DFT results

According to HSE06, a tetragonal Zr<sub>2</sub>PdAl<sub>2</sub>(100) slab (P4/mbm, #127) (16.2 Å slab) has a calculated VBM–CBM gap of 0.0 eV. At the HSE06 level, rhombohedral ordered Cd<sub>0.25</sub>Zn<sub>0.75</sub>S (R3m, #160) shows a calculated VBM–CBM gap of 2.7 eV. Measurements on Cd0.25Zn0.75S (alloy, P63mc) find a band gap of 3.2 eV (film, optical absorption). According to HSE06+D3(BJ), a sheet of rhombohedral Nb<sub>3</sub>VTe<sub>8</sub> (R-3m, #166) (3 ML) (remark: not the ground state) has a calculated VBM–CBM gap of 0.0 eV. At the HSE12s level, a hexagonal Sr<sub>3</sub>PtGa<sub>3</sub>Ge<sub>2</sub>(10-10) slab (P-62m, #189) (18.6 Å slab) shows a calculated VBM–CBM gap of 0.0 eV. According to HSE06@PBE, MgZn2S3 (I-4m2) has a calculated VBM–CBM gap of 3.7 eV. According to HSE06, a PbFCl-type terbium oxychloride(100) slab (5.8 Å slab) (remark: doubtful) has a calculated VBM–CBM gap of 5.0 eV. At the PBEsol+DMFT level, a tetragonal Fe<sub>5</sub>Co<sub>3</sub>PdNi(110) slab (P4mm, #99) (3.8 Å slab) shows a calculated VBM–CBM gap of 0.0 eV. According to HSE06, orthorhombic Cr<sub>4</sub>AgZnTe<sub>4</sub>Se<sub>4</sub> (Imm2, #44) has a calculated VBM–CBM gap of 0.0 eV.